{"formula": "LaHfNO2", "sg": "Pmma", "xc": "GGA-PBEsol", "remark": "doubtful", "hole eff. mass (directional harmonic avg.) [mₑ]": 0.595}
{"formula": "NiSi2", "sg": "Fm-3m", "xc": "GGA-PBEsol", "frequency of the lowest Γ-point optical mode (negative values denote imaginary frequencies) [cm⁻¹]": 317.4}
{"formula": "Al2NP", "sg": "#160", "case": "under biaxial strain of +1% in the (11-20) plane", "xc": "GGA-PBEsol", "strain-induced change in total energy [meV atom⁻¹]": 2.154, "direction-averaged in-plane stress σ_ip (positive for tension) [GPa]": 2.354}
{"formula": "rock-salt VO", "sg": "Fm-3m", "case": "on the lattice of VN", "xc": "r²SCAN", "electronic DOS in a window of about ±0.2 eV centered on the Fermi energy [states/eV per atom]": 0.828, "average v_F [10⁵ m/s]": 2.527, "spin polarization near E_F [%]": 70.27, "maximum spin magnetic moment on a single atom [Bohr magnetons]": 2.186}
{"formula": "AuGd", "sg": "#221", "xc": "GGA-PBEsol", "theoretical bandgap energy [eV]": 0.0}
{"formula": "galena (lead monosulfide)", "xc": "LDA", "isotropic aggregate V_P [km/s]": 3.685, "speed of sound (shear waves, polycrystal) [km/s]": 2.066, "Θ_D (elastic) [K]": 235.8, "experimental value": "longitudinal speed of sound = 3.77 km/s (galena, mean value for mineral), transverse speed of sound = 1910 m/s (NaCl type), Debye temperature = 229 K (from elastic constants)"}
{"formula": "WMoSi2C4", "sg": "#156", "xc": "LAK", "electronic DOS in a window of about ±0.2 eV centered on the Fermi energy [states/eV per atom]": 0.364}
{"formula": "PdFe", "sg": "#221", "case": "in the CoFe lattice", "xc": "GGA-PBEsol", "remark": "doubtful", "spin polarization near E_F [%]": -72.35}
{"formula": "VTiCN", "sg": "#123", "case": "under uniaxial strain of -1% in the [001] direction", "xc": "PET-OMAD-S (machine-learned potential)", "volume per atom [Å³ per atom]": 9}
{"formula": "Mo2Fe2N", "sg": "P4/mmm", "xc": "MACE-MPA-0 (machine-learned potential)", "G_VRH [GPa]": 88.92, "polycrystalline Young's modulus (Hill) [GPa]": 233.1, "elastic stiffness constant C11 [GPa]": 308.6, "elastic stiffness constant C12 [GPa]": 188.2, "elastic stiffness constant C13 [GPa]": 109.9, "elastic stiffness constant C33 [GPa]": 414.1}
{"formula": "Ba2OCl2", "sg": "#65", "xc": "GGA-PBE", "total (electronic + ionic) dielectric constant": 13}
{"formula": "chalcopyrite zinc tin diphosphide", "xc": "HSE06@PBE", "theoretical smallest valence-to-conduction band gap at the same k-point [eV]": 1.661, "experimental value": "band gap = 1.66 eV (chalcopyrite, at Γ)"}
{"formula": "Al2TeS", "sg": "R-3m", "xc": "PET-OMat-S (machine-learned potential)", "remark": "without LO-TO splitting", "highest Γ-point phonon frequency [cm⁻¹]": 265}
{"formula": "VWSi4", "sg": "#12", "case": "under uniaxial strain of +2% in the [010] direction", "xc": "GGA-PBEsol", "electronic DOS in a window of about ±0.2 eV centered on the Fermi energy [states/eV per atom]": 0.326, "strain-induced change in total energy [meV atom⁻¹]": 3.893, "uniaxial tensile stress (negative in compression) [GPa]": 4.870}
{"formula": "Li2Au3Cl6", "sg": "C2/m", "case": "at 4.5 GPa", "xc": "GGA-PBE", "remark": "doubtful", "length of lattice vector a [Å]": 7.603, "cell length c [Å]": 8.862, "nearest-neighbor distance averaged over all atoms [Å]": 2.390, "minimum distance from Au to its nearest neighbors [Å]": 2.336, "maximum distance from Au to its first-shell neighbors [Å]": 2.488}
{"formula": "molybdenum(IV) telluride", "case": "nanosheet, uniaxially strained in-plane by -0.8%, normal to a shortest lattice vector", "xc": "GGA-PBEsol", "ionisation energy [eV]": 4.9}
{"formula": "GeSi3O8", "sg": "#71", "case": "under biaxial strain of -0.75% in the (001) plane", "xc": "PET-MAD-S 1.6 (machine-learned potential)", "volume per atom [Å³ per atom]": 8}
{"formula": "WMnO4", "sg": "#65", "xc": "SevenNet-0 (machine-learned potential)", "frequency of the lowest Γ-point optical mode (negative values denote imaginary frequencies) [cm⁻¹]": -28.69}
{"formula": "Y2ScInN4", "sg": "#10", "case": "under biaxial strain of -0.5% in the (010) plane", "xc": "GGA-PBEsol", "volume per atom [Å³ per atom]": 13}
{"formula": "Pb2HfTiO6", "sg": "R3m", "xc": "SevenNet-l3i5 (machine-learned potential)", "elastic stiffness constant C11 [GPa]": 207.9, "elastic stiffness constant C12 [GPa]": 105.7, "elastic stiffness constant C13 [GPa]": 66.47, "elastic stiffness constant C33 [GPa]": 183.8, "elastic stiffness constant C44 [GPa]": -36.26}
{"formula": "SnGeBi4Te8", "sg": "C2/m", "case": "-0.75% biaxial strain in the (001) plane", "xc": "r2SCAN+rVV10", "electronic DOS in a window of about ±0.4 eV centered on the Fermi energy [states/eV per atom]": 0.417}
{"formula": "Co4GeSi3", "sg": "R3", "case": "+1.5% biaxial strain in the (0001) plane", "xc": "r²SCAN", "theoretical bandgap energy [eV]": 0.0}
{"formula": "GeSi3", "sg": "#143", "xc": "GFN1-xTB (tight binding)", "volume per atom [Å³ per atom]": 23}
{"formula": "HgVSe2S", "case": "nanosheet, in the HgPSe2S lattice", "xc": "r²SCAN", "theoretical bandgap energy [eV]": 0.7}
{"formula": "Sc2In2BN5", "sg": "#8", "xc": "GGA-PBEsol", "remark": "doubtful", "average high-frequency dielectric constant": 8.484, "mean long-wavelength refractive index": 2.913}
{"formula": "Al2AsSb", "sg": "P3m1", "case": "-1% uniaxial strain along [0001]", "xc": "PBE+D3(BJ)", "theoretical bandgap energy [eV]": 0.4}
{"formula": "WGeSi", "sg": "#8", "case": "under uniaxial strain of -3% in the [010] direction", "xc": "r²SCAN", "maximum distance from Si to its first-shell neighbors [Å]": 2.744, "mean lateral strain ε_lat [%]": 0.650}
{"formula": "Cs2ZnSeSO6", "sg": "#166", "case": "R-3m ordering, 100% unlike pairs", "xc": "MACE-MPA-0 (machine-learned potential)", "volume per atom [Å³ per atom]": 18}
{"formula": "CaAl2Ge2", "sg": "#164", "case": "under uniaxial strain of +0.8% in the [0001] direction", "xc": "GGA-PBE", "length of lattice vector a [Å]": 4.199, "cell length c [Å]": 7.217, "ρ [g/cc]": 3.606, "nearest-neighbor distance averaged over all atoms [Å]": 2.658, "minimum distance from Ca to its nearest neighbors [Å]": 3.066, "maximum distance from Ca to its first-shell neighbors [Å]": 3.066, "experimental value": "unstrained CaAl2Ge2 (P-3m1): a = 4.175, c = 7.173 Å (powder, X-ray diffraction)"}
{"formula": "tetrachlorotitanium", "sg": "#13", "xc": "PBE+D3(BJ)", "ρ [g/cc]": 2.561, "nearest-neighbor distance averaged over all atoms [Å]": 2.258, "length of lattice vector a [Å]": 6.091, "length of lattice vector b [Å]": 7.184, "cell length c [Å]": 5.910, "interaxial angle β in the conventional cell [deg]": 108.0, "experimental value": "TiCl4 (phase not stated): density = 2.06 g/cm³ (194 K, solid)"}
{"formula": "HgZnS2", "sg": "P3m1", "case": "+3% uniaxial strain along [11-20]", "xc": "GW (G₀W₀@PBE)", "theoretical bandgap energy [eV]": 1.0}
{"formula": "indium(II) selenide", "case": "nanosheet", "xc": "MS2", "hole eff. mass (directional harmonic avg.) [mₑ]": 4.015}